First-principles data

YHf6N9 (space group R-3, No. 148) by r2SCANh → volume 13.8 Å³/atom
Tl2TeO4 (space group P42/mbc, No. 135) by r2SCAN meta-GGA → volume 19.4 Å³/atom
RbNiO2 (space group C2/m, No. 12) by r2SCAN+U → volume 19.4 Å³/atom
PdV2O6 (space group C2/c, No. 15) by r2SCAN+U+rVV10 → volume 13.6 Å³/atom
Cu2ThTi2O7 (space group P42212) by HSE06 hybrid DFT → volume 12.5 Å³/atom
ordered Mg0.25Zn0.75 (space group P63/mmc, No. 194) by r2SCAN+rVV10 → volume 15.4 Å³/atom
Lu2CrO6 (space group C2/c, No. 15) by r2SCAN meta-GGA → volume 12.1 Å³/atom
Hf2Ga2N (space group P63/mmc, No. 194) by r2SCAN meta-GGA → volume 16.6 Å³/atom
Fe2O3 (space group Cmc21) by HSE06 hybrid DFT → volume 15.9 Å³/atom; vs measured: Fe2O3 (R-3c): volume 10.06 Å³/atom (diffraction)
NbIn (space group P4/nmm, No. 129) by r2SCAN+rVV10 → volume 20.0 Å³/atom
LiIn5Se8 (space group Pmma, No. 51) by r2SCAN+rVV10 → volume 25.9 Å³/atom
Na17CaMg18RhBi17 (space group Pmm2) by r2SCAN+rVV10 → volume 28.2 Å³/atom
CuHgTeBr (space group Pmma, No. 51) by HSE06+D3 → volume 27.9 Å³/atom
SrAu2TiO4 (space group C2/c, No. 15) by HSE06 hybrid DFT → volume 15.1 Å³/atom
LiSc6HfTa2C6Cl6 (space group C2/m, No. 12) by r2SCAN meta-GGA → volume 15.4 Å³/atom
silicon carbide (space group I-43d, No. 220) by r2SCAN meta-GGA → volume 10.2 Å³/atom; vs measured: SiC (51-layer polytype, R3m): volume 10.34 Å³/atom (diffraction)